With HSE06, we obtain for TiMo2 (space group Fd-3m) (remark: doubtful: it includes the strain energy of another functional's geometry) a formation energy of 0.01 eV/atom.
Calculations on MnFe5Al3 (space group Fmm2) with PBEsol (remark: doubtful) yield a formation energy of -0.24 eV/atom.
With HSE06, we obtain for Mg4RhAg (space group P4/mmm) a formation energy of -0.34 eV/atom.
Calculations on Mg5Cd3C4 (space group P-43m) with r²SCAN yield a formation energy of 0.44 eV/atom.
Calculations on ZrNbSiC (space group P63mc) with HSE06 yield a formation energy of -0.77 eV/atom.
With PET-OMat-S (machine-learned potential), we obtain for MgZrRh (space group P4/nmm) a formation energy of -0.53 eV/atom.
With MACE-MPA-0 (machine-learned potential), we obtain for Ta8ZrNb (space group P-1) a formation energy of 0.05 eV/atom.
Calculations on Cd6S3Se2Te (space group C2/m) with SCAN (remark: doubtful: it includes the strain energy of another functional's geometry) yield a formation energy of -0.56 eV/atom.
With PBEsol, we obtain for SrAuSF (space group P4/nmm) a formation energy of -1.93 eV/atom.
With PET-OMAD-S (machine-learned potential), we obtain for Mg4SnS5 (space group Immm) a formation energy of -1.24 eV/atom.
With HSE06, we obtain for HfTiPtS6 (space group P3m1) (remark: doubtful: it includes the strain energy of another functional's geometry) a formation energy of -1.19 eV/atom.
Calculations on Hf2Zn3Ga (space group Pmm2) with r²SCAN+SOC (remark: doubtful: it includes the strain energy of another functional's geometry) yield a formation energy of -0.36 eV/atom.
With PBEsol, we obtain for Zr3Te (space group Pm-3m) a formation energy of -0.41 eV/atom.
Calculations on Zr2PtAl3 (space group Cmmm) with r²SCAN+SOC yield a formation energy of -0.71 eV/atom.
With PBEsol, we obtain for Ga4NAs2Sb (space group I-42m) a formation energy of -0.21 eV/atom.
Calculations on KBaP (space group F-43m) with SCAN yield a formation energy of -0.86 eV/atom.
Calculations on PtAsS (space group Pmn21) with r²SCAN+rVV10 yield a formation energy of -0.46 eV/atom.
With r²SCAN, we obtain for TlPbTeI (space group R3m) a formation energy of -0.65 eV/atom.
With r²SCAN, we obtain for Ir2SnGeTe8 (space group P-1) a formation energy of -0.21 eV/atom.
With PBEsol+D3(BJ), we obtain for CsKTe (space group P42/mmc) a formation energy of -0.98 eV/atom.
Calculations on K2PtCl4 (space group P4/mmm) with r²SCAN yield a formation energy of -1.57 eV/atom. Measurements on it find a formation enthalpy of -254.7 kcal/mol, or -1.578 eV/atom (298 K).
With vdW-DF3-opt1, we obtain for HfZr3Au2 (space group P4mm) a formation energy of -0.45 eV/atom.
With MS0, we obtain for Ca2La4Sn2CN (space group I4/mmm) a formation energy of -0.77 eV/atom.
Calculations on Y2InAlS6 (space group R3) with HSE06 yield a formation energy of -1.54 eV/atom.
With r²SCAN+D3(BJ), we obtain for LiSi (space group P3m1) a formation energy of -0.12 eV/atom. Experiment gives LiSi (I41/a) a formation enthalpy of -37 kJ/mol (at 298 K, from hydrogen sorption equilibria).
Calculations on FePSe (space group Pmn21) with PBEsol yield a formation energy of -0.49 eV/atom.
With optB88-vdW, we obtain for GaBiS2 (space group P2/c) (remark: doubtful: it includes the strain energy of another functional's geometry) a formation energy of -0.55 eV/atom.
Calculations on BaSrCaAs2 (space group Cmc21) with PBEsol yield a formation energy of -1.15 eV/atom.
With PBEsol, we obtain for CsLiCdTe2 (space group I-4m2) a formation energy of -0.88 eV/atom.
With r²SCAN, we obtain for AgCuFe2O4 (space group P-6m2) (remark: doubtful: it relaxed to a cell whose proportions differ from the given one's by over 8%) a formation energy of -1.16 eV/atom.
Calculations on MgIr3 (space group Imm2) with r²SCAN yield a formation energy of -0.28 eV/atom.
With r²SCAN, we obtain for In3AlPN3 (space group P3m1) a formation energy of -0.29 eV/atom.